Zn5Mg2O7 (space group R3m, no. 160) (+0.5% equibiaxial strain in (10-10)) was studied in rigid-ion Morse (force field), where its strain energy equals 0.312 meV per atom and its ⟨σ∥⟩ (tension positive) equals 0.844 GPa. Within DFT (PBEsol), NiRuGeSi (space group P21/m, no. 11) (+1.5% equibiaxial strain in (010)) is found to have an average volume per atom of 13.6 Å³/atom. Within DFT (PBEsol), GaAgK2F6 (space group Fm-3m, no. 225) is found to have an average volume per atom of 15.6 Å³/atom. Within DFT (PBEsol), Ag2HgSnSe4 (space group I-42m) is found to have a Hill-averaged shear modulus GH of 13.26 GPa, an E_VRH of 36.74 GPa, an elastic stiffness constant C11 of 63.33 GPa, an elastic stiffness constant C12 of 48.55 GPa, an elastic stiffness constant C13 of 48.74 GPa and an elastic stiffness constant C33 of 63.85 GPa. Within DFT (PBEsol), GaRbOSe (space group Pmm2, no. 25) is found to have an average volume per atom of 23.3 Å³/atom. Within r2SCAN meta-GGA, Ag3V2SbO6 (space group C2/m) is found to have a net magnetic moment μ of 0.00 μB per atom. Ga2In3P4As (space group R3m, no. 160) was studied in DFT-LDA, where its hole eff. mass (directional harmonic avg.) equals 0.122 m₀. α-Sn (space group Fd-3m) (-1% biaxial strain in the (001) plane) was studied in DFT (PBEsol), where its average volume per atom equals 34.4 Å³/atom. Experiment gives unstrained Sn (Fd-3m) a volume of 34.19 Å³/atom (diffraction). Within DFT (PBE), alpha-germanium(II) telluride (space group R3m, no. 160) (-0.75% equibiaxial strain in (0001)) is found to have a hole eff. mass (directional harmonic avg.) of 0.124 m₀. When GeTe (R3m) is measured, the hole mass is 0.3 m_e (2e+20 carriers per cm³, density-of-states). Within DFT (PBEsol), MgAlCH (space group P4/mmm, no. 123) (uniaxial strain ∥ [110]: -1.5%) is found to have an average volume per atom of 9.8 Å³/atom. Within r2SCAN meta-GGA, AlScLa2O6 (space group P4/mmm, no. 123) (8 GPa) is found to have a calculated band-gap energy of 3.42 eV. Ga2PAs (space group P-4m2, no. 115) (lattice parameters set to In2PAs values) was studied in DFT (PBEsol) (remark: without LO-TO splitting), where its highest optical phonon frequency at Γ equals 250 cm^-1. Fe3TlTe3 (space group P63/m) (+1.6% uniaxial strain along [0001]) was studied in DFT (PBE), where its a-axis length equals 9.425 angstrom, its lattice parameter c equals 4.317 angstrom, its mass density equals 7.548 g cm⁻³, its avg. NN distance rNN equals 2.705 angstrom, its minimum first-shell distance around Fe equals 2.485 angstrom and its longest Fe–neighbour distance in the first coordination sphere equals 2.706 angstrom. Experimentally, unstrained Fe3TlTe3 (P63/m) has a = 9.35, c = 4.223 Å (diffraction). Within DFT (PBE), Pd2CoTi3Ge3 (space group Amm2, no. 38) ([010]–[001] shear strain: +2.25%) is found to have a calculated band-gap energy of 0.00 eV. ScGaGeSiO7 (space group P1) (-1% biaxial strain in the (001) plane) was studied in r2SCAN meta-GGA, where its average volume per atom equals 11.1 Å³/atom. Within DFT (PBE), chalcopyrite AgInS2 (space group I-42d) is found to have an average volume per atom of 25.2 Å³/atom. In experiments on it, the volume is 24.16 Å³/atom (diffraction).